tricalcium dinitride in Ia-3, No. 206
functional: HSE06
calculated minimum direct energy gap: 2.12 eV
observed: band gap = 1.55 eV (α, anti-bixbyite)

cubic barium metastannate
functional: HSE06
calculated minimum direct energy gap: 3.05 eV
calculated energy gap including spin-orbit interaction: 2.61 eV
volumetric mass density: 7.21 g cm⁻³
formation energy ΔEcp relative to the most competing phases: -27 meV per atom
observed: smallest direct gap = 3.5 eV (cubic perovskite, approximate), band gap = 3.17 eV (cubic perovskite, single crystal, 5 K, optical absorption), density = 7.24 g/cm³

Mn8Si2B3 in Pmmn, No. 59
functional: r²SCAN
volumetric mass density: 6.23 g cm⁻³
formation energy ΔEcp relative to the most competing phases: 65 meV per atom
cohesive energy per atom: 4.45 eV/atom
DOS at EF: 0.37 per eV per atom

Ca2Zr3O8 in C2/m
functional: r²SCAN
calculated bandgap energy: 4.33 eV